Simulation summary

formula, space group, system, method, remark, result, experiment
In5GaSe6, -, sheet, PBE, -, CBM depth below vacuum 4.02 eV, -
Zr2InC MAX phase, P63/mmc, "neutral N interstitial, 32-atom cell", PBEsol, -, maximum host-atom displacement Δr_max 0.412 Å, -
orthorhombic PtSi, Pnma, -, WC, doubtful: it includes the strain energy of another functional's geometry, heat of formation -0.72 eV atom⁻¹, "formation enthalpy = -120 kJ/mol, or -0.62 eV/atom (298.15 K)"
LaYO3, P3m1, "(11-20) surface, 3.8 Å film", optB88-vdW, -, calculated Eg (direct) 3.017 eV, -
(0001)-oriented trigonal Te surface, No. 152, 6.0 Å slab, r2SCAN, -, valence band maximum below the vacuum level 5.85 eV, Te (P3121): ionisation energy = 4.9 eV (photoemission threshold)
In2AlGaO6, R3, -, RPBE, -, V/N 11.7 Å^3/atom, -
HfSiO4, No. 216, -, PBEsol, -, lattice constant a 8.206 Å, -
ZnHgCdSe3, No. 156, -, Stillinger-Weber (force field), -, V/N 26.0 Å^3/atom, -
Sn2TiS6, No. 12, "2D sheet, thickness 1 layer", r2SCAN+D3(BJ), -, electron effective mass m* 0.87 m_0, -
NiGe, -, "thin (100)-oriented layer, ≈8 Å thick, Ge → Al substitution at the outermost Ge sites", LDA, -, WF 4.40 eV, -
SiGe, Imm2, -, PBEsol, -, V/N 21.4 Å^3/atom, -
ordered PtGe0.5Si0.5, No. 26, "Sb dopant on a Ge site (SbGe), 1/8 substitution", PBEsol, -, substitution energy 1.09 eV, -
(100)-oriented Ni5Pd surface, No. 12, 6.2 Å slab, PET-OMat-S (machine-learned potential), -, surface energy σ 2.12 J m⁻², -
strontianite (SrCO3), -, -, PBE+D3, -, heat of formation -2.31 eV atom⁻¹, "formation enthalpy = -1218.4 kJ/mol, or -2.5255 eV/atom (298 K)"
Hf2Pd, I4/mmm, "(110) surface, 9.2 Å film", PBE, -, WF 3.90 eV, -
MgAl2, Cmcm, "(100) surface, 6.2 Å film", r2SCAN, -, WF 4.16 eV, -
HfSn2SSe5, Cm, "sheet, 1 layer", HSE06@PBE, -, calculated Eg (direct) 1.544 eV, -
AlGaO3, No. 8, -, HSE06@PBE, -, calculated largest eigenvalue gap in the neighborhood of the Fermi level 4.764 eV; calculated occupied-unoccupied gap 4.764 eV, "AlGaO3 (alloy, R-3c): band gap = 6.45 eV (film, XPS energy-loss onset)"
MnBi2Se2Te2, R3m, "sheet, 1 layer", LDA, doubtful: it includes the strain energy of another functional's geometry, heat of formation -0.17 eV atom⁻¹, -
(010)-oriented VTaO5 surface, No. 11, 7.4 Å slab, PBEsol, -, valence band maximum below the vacuum level 6.66 eV, -
tetradymite-type Sb2SeTe2, -, -, PW91, doubtful: it includes the strain energy of another functional's geometry, heat of formation -0.18 eV atom⁻¹, -
GaSe, -, "neutral Se-site vacancy (VSe) in a sheet, 32-atom supercell", PBEsol, -, thickness between the outermost atoms 3.514 Å; average outward movement of the atoms coordinating the defect site -0.191 Å; maximum host-atom displacement Δr_max 0.437 Å, -
PbSn3Se3S, No. 123, -, PET-OMat-S (machine-learned potential), -, V/N 27.7 Å^3/atom, -
H4NF, P63mc, "(10-10) surface, 7.5 Å film", r2SCAN+D3(BJ), -, surface energy σ 0.23 J m⁻², -